{"compound": "Li₉NSe₃", "space_group": "Pm3̄m", "method": "hybrid DFT (HSE06)", "volume [Å³ per atom]": 14.1}
{"compound": "InGa₂BSb₄", "space_group": "Pm", "method": "hybrid DFT (HSE06)", "volume [Å³ per atom]": 27.4}
{"compound": "PtRhCuAl3", "space_group": "Pmm2", "method": "HISS", "volume [Å³ per atom]": 16.1}
{"compound": "Zr4S2Se5Te", "space_group": "P3m1", "method": "rVV10", "volume [Å³ per atom]": 25.9}
{"compound": "MgSiPBi", "space_group": "I2₁2₁2₁", "method": "DFT (PBEsol)", "volume [Å³ per atom]": 25.7}
{"compound": "BaYLiAg", "space_group": "I4/mmm", "method": "r2SCAN+SOC", "volume [Å³ per atom]": 29.7}
{"compound": "InBiS", "space_group": "C2/m", "method": "BEEF-vdW", "volume [Å³ per atom]": 33.8}
{"compound": "RbTcF₆", "space_group": "Fm3̄m", "method": "DFT (PBEsol)", "volume [Å³ per atom]": 25.4}
{"compound": "CoNiW2P4", "space_group": "P-3m1", "method": "SevenNet-l3i5 (machine-learned potential)", "volume [Å³ per atom]": 13.4}
{"compound": "TiTaWAl", "space_group": "P4mm", "method": "PET-OMat-S (machine-learned potential)", "volume [Å³ per atom]": 16.6}
{"compound": "B₃N₂As", "space_group": "I4̄m2", "system": "-1.2% uniaxial strain along [001]", "method": "GFN1-xTB (tight binding)", "volume [Å³ per atom]": 8.2}
{"compound": "BiPTe2Br2", "space_group": "Pm", "method": "DFT-LDA", "volume [Å³ per atom]": 29.6}
{"compound": "BaAu₂GaGe", "space_group": "I4̄m2", "system": "-2.25% biaxial strain in the (110) plane", "method": "DFT (PBEsol)", "volume [Å³ per atom]": 22.2}
{"compound": "alpha-Bi", "method": "DFT (r2SCAN)", "volume [Å³ per atom]": 36.7, "observed": "volume 35.39 Å³/atom (diffraction)"}
{"compound": "Cs₅AgO₂Te", "space_group": "P4/mmm", "method": "DFT (r2SCAN)", "volume [Å³ per atom]": 39.2}
{"compound": "Mg₂RuPtCu₄", "space_group": "I4/mmm", "method": "hybrid DFT (HSE06)", "volume [Å³ per atom]": 13.8}
{"compound": "TaGeSe₂", "space_group": "P6̄m2", "method": "DFT (r2SCAN)", "volume [Å³ per atom]": 22.2}
{"compound": "Zr₆WPt", "space_group": "I4/mmm", "system": "at 3 GPa", "method": "optPBE-vdW", "volume [Å³ per atom]": 20.4}
{"compound": "Ge3SnS3Se", "space_group": "R3m", "method": "DFT (PBEsol)", "volume [Å³ per atom]": 21.0}
{"compound": "ZnP₂", "space_group": "Pna2₁", "method": "DFT-LDA", "volume [Å³ per atom]": 18.9, "observed": "ZnP2 (P41212): volume 19.99 Å³/atom (diffraction)"}
{"compound": "1T-NbS₂", "method": "r2SCAN+rVV10", "volume [Å³ per atom]": 19.5}
{"compound": "Sc₄Ru", "space_group": "I4/m", "method": "optPBE-vdW", "volume [Å³ per atom]": 21.5}
{"compound": "ordered Mg₀.₅Cd₀.₅SnP₂", "space_group": "I4̄", "method": "DFT (PBEsol)", "volume [Å³ per atom]": 24.9}
{"compound": "HfCuAl₂", "space_group": "C2/m", "method": "optPBE-vdW", "volume [Å³ per atom]": 16.3}
{"compound": "Mg5CdZn4Sn2", "space_group": "I4/mmm", "method": "DFT (r2SCAN)", "volume [Å³ per atom]": 19.6}
{"compound": "Hf₃BN₂", "space_group": "Immm", "method": "CHGNet 0.3.0 (machine-learned potential)", "volume [Å³ per atom]": 12.4}
{"compound": "CuAl₅", "space_group": "P2/m", "method": "MS-PBEl", "volume [Å³ per atom]": 15.5}
{"compound": "Hf₂ZrGa₃", "space_group": "Cmmm", "method": "DFT (PBEsol)", "volume [Å³ per atom]": 17.8}
{"compound": "wurtzite CdSe", "system": "-0.5% biaxial strain in the (10-10) plane", "method": "bond-order (force field)", "volume [Å³ per atom]": 27.5, "observed": "unstrained CdSe (P63mc): volume 28.05 Å³/atom (diffraction)"}
{"compound": "Ca₃LaFe₄C₄", "space_group": "I4mm", "method": "DFT (r2SCAN)", "volume [Å³ per atom]": 16.3}
{"compound": "Hf₂GaPb₃", "space_group": "P4̄m2", "system": "at 3 GPa", "method": "SevenNet-0 (machine-learned potential)", "volume [Å³ per atom]": 23.6}
{"compound": "Mo6BGe2", "space_group": "P-31m", "method": "MS-PBEl", "volume [Å³ per atom]": 16.2}